When Hf3SbN [Pm-3m] is calculated with WC, the volume is 17.5 Å³ per atom.

When C2N4O4S3 [C2/c] (at 3 GPa) is calculated with LDA, the volume is 12.2 Å³ per atom. Measurements on C2N4O4S3 (C2/c) at ambient pressure find a volume of 15.61 Å³/atom (293 K, diffraction).

We ran HSE06+D3 on C5H5FIN [P21/m] and found that its volume is 13.9 Å³ per atom.

We ran PBEsol on TiPtGe [P4/nmm] (biaxial ε_∥ = +0.75%, (001) plane) and found that its volume is 18.3 Å³ per atom.

When Cs2LaInI6 [P4/mmm] is calculated with PBEsol, the volume is 51.4 Å³ per atom.

When Br (elemental bromine) [I4/mmm] is calculated with r²SCAN+D3(BJ), the volume is 28.5 Å³ per atom. Experimentally, Br (Cmce) has a volume of 32.25 Å³/atom (80 K, diffraction).

When NiPt3O8 [P-3m1] (biaxial ε_∥ = +1.5%, (0001) plane) is calculated with rev-vdW-DF2, the volume is 11.4 Å³ per atom.

When PbHg3Te4 [Amm2] is calculated with MS1, the volume is 37.7 Å³ per atom.

When Fe2Pd7 [Fmmm] (FM spin arrangement) is calculated with PBEsol, the volume is 14.0 Å³ per atom.

We ran r²SCAN-L on Sr2Zn3Al5 [P-4m2] and found that its volume is 20.8 Å³ per atom.

When Ti2WS2Se4 [P3m1] is calculated with GFN1-xTB (tight binding) (remark: doubtful: it relaxed to a cell whose proportions differ from the given one's by over 8%), the volume is 18.3 Å³ per atom.

When C7H8N4Te [P21] is calculated with rVV10 (remark: doubtful: the cell isn't fully relaxed), the volume is 10.9 Å³ per atom.

We ran MACE-MPA-0 (machine-learned potential) on GaAl5As4Sb2 [P3m1] and found that its volume is 25.5 Å³ per atom.

We ran PET-OMat-S (machine-learned potential) on CdSe (cadmium(II) selenide) [P42/mnm] and found that its volume is 31.5 Å³ per atom. As measured, CdSe (P63mc) has a volume of 28.05 Å³/atom (diffraction).

When Fe5In2Si [Fmmm] is calculated with PBEsol (remark: not the ground state), the volume is 12.5 Å³ per atom.

We ran EAM (force field) on Co2Cu4AgPt [Pmm2] and found that its volume is 12.7 Å³ per atom.

We ran PBEsol on Ir4As4TeS3 [R3] and found that its volume is 17.0 Å³ per atom.

When Hf2SnS2Se4 [P3m1] is calculated with r²SCAN+D3(BJ), the volume is 24.4 Å³ per atom.

When NaLi2Ba3SbBi2 [Cm] is calculated with PBEsol, the volume is 33.1 Å³ per atom.

When Au2GeTe3 [Imm2] is calculated with r2SCAN, the volume is 30.4 Å³ per atom.

When Nb2V2PdIn [Cmm2] (-0.8% axial strain in the [010] direction) is calculated with SevenNet-l3i5 (machine-learned potential) (remark: doubtful: it relaxed to a cell whose proportions differ from the given one's by over 8%), the volume is 16.7 Å³ per atom.

When B2AsN [R3m] is calculated with HSE06, the volume is 9.6 Å³ per atom.

We ran PBEsol on BaPd2S4 [P21/m] and found that its volume is 21.5 Å³ per atom.

We ran vdW-DF-cx on Zr6AuBi2 [P-62m] and found that its volume is 22.7 Å³ per atom.

We ran r2SCAN on HfMo2Si3C6 [P3m1] and found that its volume is 12.1 Å³ per atom.

We ran MACE-MPA-0 (machine-learned potential) on CuSn2Sb3 [Cm] and found that its volume is 32.0 Å³ per atom.

When Sc6ZnSe2 [P-62m] is calculated with PET-OMat-S (machine-learned potential), the volume is 20.5 Å³ per atom.

We ran r2SCAN on CaAuGa6 [P4/mmm] (biaxial ε_∥ = -1.5%, (001) plane) and found that its volume is 19.4 Å³ per atom.

We ran HISS on MnCoPd2Ni2 [P2/m] (remark: doubtful: the cell isn't fully relaxed) and found that its volume is 13.8 Å³ per atom.

We ran r2SCAN on γ′-Pt3Al (biaxial ε_∥ = +1.6%, (110) plane) and found that its volume is 15.0 Å³ per atom.

When HfTa2Fe3 [P4/mmm] is calculated with r2SCAN, the volume is 14.7 Å³ per atom.

When Nb3CoNi2Si3 [P3m1] is calculated with PBEsol, the volume is 14.9 Å³ per atom.